First-principles data

Task: estimate the SevenNet-l3i5 (machine-learned potential) result for lithium niobium zinc oxide (Li4NbZn3O8) in R-3m.
Answer: atomic volume 9.9 Å³ per atom

Task: estimate the GGA-PBEsol result for Ni.
Answer: atomic volume 10.4 Å³ per atom
Experiment gives Ni (Fm-3m) a volume of 10.94 Å³/atom (diffraction).

Task: estimate the WC result for Pb3S2Se in P-3m1 (-3% biaxial strain in the (0001) plane).
Answer: atomic volume 26.3 Å³ per atom

Task: estimate the r²SCAN result for ordered W0.5Mo0.5N in P3m1 (+0.75% uniaxial strain along [0001]).
Answer: atomic volume 11.7 Å³ per atom

Q: What does PBE+D3(BJ) give for AsSbI6 in R3?
A: The atomic volume is 38.3 Å³ per atom.

Task: estimate the DFT-LDA result for Sr2CuO2I2 in I4/mmm (-1.6% uniaxial strain along [110]).
Answer: atomic volume 21.4 Å³ per atom

Q: What does vdW-DF-cx give for HfTaTi2Si4 in Pmm2 (at 3 GPa)?
A: The atomic volume is 15.2 Å³ per atom.

Q: What does r²SCAN give for indium gallium aluminum nitride (InGaAlN3) in Imm2?
A: The atomic volume is 12.4 Å³ per atom.

Task: estimate the CHGNet 0.3.0 (machine-learned potential) result for ordered Mg0.5Cd0.5 in P3m1 (+4.5% biaxial strain in the (0001) plane).
Answer: atomic volume 23.3 Å³ per atom
Measurements on unstrained Mg0.5Cd0.5 (Pmma) find a volume of 21.31 Å³/atom (diffraction).

Q: What does PET-MAD-S 1.6 (machine-learned potential) give for TiSiO4 in Cmmm (+3% biaxial strain in the (001) plane)?
A: The atomic volume is 9.5 Å³ per atom.

Q: What does SevenNet-0 (machine-learned potential) give for lanthanum bismuth oxide (La4Bi2O3) in P-6m2?
A: The atomic volume is 26.6 Å³ per atom.

Q: What does MACE-MPA-0 (machine-learned potential) give for LiNbO3-type ZnTiO3 in R3c?
A: The atomic volume is 10.7 Å³ per atom.